Compound & Symmetry & Case & expt. & Method & Remark & Average volume per atom [Å3/atom] \\
\hline
wurtzite GaN & P63mc & - & volume 11.52 Å³/atom (diffraction) & LAK & - & 11.8 \\
layered LiMoO$_2$ & R$\bar{3}$m & P = 4 GPa & - & vdW-DF3-opt1 & - & 8.7 \\
CdAl4P4Se & R3m & - & - & MACE-MPA-0 (machine-learned potential) & - & 22.1 \\
tetragonal PH$_4$Br & P4/nmm & - & - & MACE-MPA-0+D3(BJ) (machine-learned potential) & - & 13.3 \\
tetragonal LuScIn$_2$N$_4$ & I4/mmm & P = 8 GPa & - & DFT-r2SCAN & - & 12.1 \\
hexagonal Zn$_3$SeTe$_2$ & P6$_3$mc & - & - & r2SCAN+D4 & - & 26.3 \\
monoclinic CaAu$_2$F$_8$ & C2/m & - & - & BEEF-vdW & - & 17.4 \\
hexagonal Ti$_2$CN & P6$_3$/mmc & - & - & BEEF-vdW & - & 10.2 \\
tetragonal Ca$_3$Ti$_2$O$_7$ & I4/mmm & - & - & r2SCAN+D3(BJ)-ATM & - & 11.9 \\
rhombohedral BaSbH & R3m & - & - & DFT (LDA) & - & 28.0 \\
hexagonal SnCN$_2$ & P6$_3$/mmc & - & - & DFT-r2SCAN & - & 16.4 \\
monoclinic SrCa$_3$Ag$_8$ & Cm & - & - & DFT-PBEsol & - & 22.8 \\
trigonal Ga$_6$N$_3$PAs$_2$ & P31m & - & - & DFT-PBEsol & - & 16.2 \\
monoclinic MgHfAsP & P2/m & - & - & DFT-HSE06 & - & 19.6 \\
rhombohedral MgSe$_2$ & R$\bar{3}$m & under biaxial strain of +1.2% in the (0001) plane & - & DFT (LDA) & - & 25.0 \\
tetragonal LaCu$_2$GeSi & I4mm & - & - & DFT-HSE06 & - & 17.7 \\
orthorhombic SiSeS & I2$_1$2$_1$2$_1$ & - & - & DFT (LDA) & - & 22.5 \\
C & R-3m & - & C (Fd-3m): volume 5.67 Å³/atom (diffraction) & vdW-DF3-opt1 & - & 8.9 \\
CuPt3 & P4/mmm & - & - & DFT-r2SCAN & - & 14.4 \\
tetragonal Cd$_2$Hg$_2$ZnS$_5$ & I$\bar{4}$m2 & - & - & vdW-DF-cx & - & 24.4 \\
tetragonal TlK$_4$CuO$_2$S & P4/mmm & - & - & DFT-PBEsol & - & 26.3 \\
Ca6S5 & C2/m & - & - & DFT-r2SCAN & - & 25.0 \\
SnPt4S3Se7 & P3m1 & - & - & vdW-DF3-opt2 & - & 20.7 \\
trigonal Ba$_2$MgH$_6$ & P$\bar{3}$m1 & - & - & TM & - & 13.6 \\
trigonal In$_3$AlPN$_3$ & P3m1 & - & - & DFT-r2SCAN & - & 16.6 \\
rhombohedral GaB$_3$N$_3$As & R3m & - & - & DFT-PBEsol & - & 9.1 \\
Rb2NaLiSe2 & P-4m2 & - & - & WC & - & 28.6 \\
monoclinic Li$_2$SnGeSe$_4$ & Cm & - & - & DFT-r2SCAN & - & 25.1 \\
rhombohedral CsLuSSe & R3m & - & - & DFT-r2SCAN & - & 29.6 \\
trigonal HgZnSe$_2$ & P3m1 & - & - & DFT-PBEsol & - & 25.5 \\
NaInI4 & I-4 & - & NaInI4 (P21/c): volume 42.34 Å³/atom (diffraction) & DFT-PBEsol & doubtful: it relaxed to a cell whose proportions differ from the given one's by over 8% & 47.2 \\
orthorhombic W$_2$RuAg & Cmmm & - & - & PET-OMAD-S (machine-learned potential) & - & 15.1 \\